Compound, Space group, System, measured, Functional, Bulk modulus K [GPa]
BeVSi, "P6_3/mmc, no. 194", -, -, r2SCAN, 167
InHfPt2, "P6_3/mmc, no. 194", -, -, r2SCAN, 184
MoSrO4, "I4_1/amd, no. 141", -, MoSrO4 (I41/a): bulk modulus 73 GPa (from elastic constants compiled in Landolt-Börnstein), r2SCAN, 67
Zr3Si2O4, I4/mmm, -, -, PBE, 170
TiCaSiO5, "Cmme, no. 67", -, "TiCaSiO5 (titanite A2/a, C2/c): bulk modulus 131.4 GPa (isothermal, high-pressure A2/a phase, fit to data above 3.6 GPa, K' fixed at 4, high-pressure X-ray diffraction)", r2SCAN, 107
MnCoAs, Pnma, -, -, r2SCAN, 91
Zr2Mg2C, "P-3m1, no. 164", -, -, r2SCAN, 77
ZrTi2Sn, P42/mmc, no spin, -, r2SCAN, 115
Al2LuLaO6, "Pmn2_1, no. 31", -, -, r2SCAN, 204
SnSe2, "R-3m, no. 166", -, -, r²SCAN+rVV10, 31
SnNiY, "P-62m, no. 189", -, -, r2SCAN, 101
InRaGeH, "P3m1, no. 156", -, -, r2SCAN, 41
chromium jarosite (KCr3S2O14H6), -, -, -, r²SCAN+U, 58
Sc15Pb8Rb23O30, "P-1, no. 2", -, -, r²SCAN+rVV10, 21
BiKCs2F6, "I4/m, no. 87", -, -, r²SCAN+rVV10, 36
Mn3Si3B2O12, "Ia-3d, no. 230", -, -, r²SCAN+U, 207
HfFeH3, Cmcm, -, -, r2SCAN, 162
InZnGd, "P6_3mc, no. 186", -, -, PBE, 61
BiPb2Eu3Li3, "P-6m2, no. 187", -, -, r2SCAN, 32
β-MnO2, P42/mnm, -, "bulk modulus 260 GPa (pyrolusite, isothermal)", PBE, 224
YFe2Si2, I4/mmm, -, -, r2SCAN, 130
Zr3LuTlS8, "Cm, no. 8", -, -, r²SCAN+rVV10, 47
RhW2B2, "Cmmm, no. 65", -, -, r2SCAN, 325
Be5Co4V, "P4/mmm, no. 123", -, -, r2SCAN, 195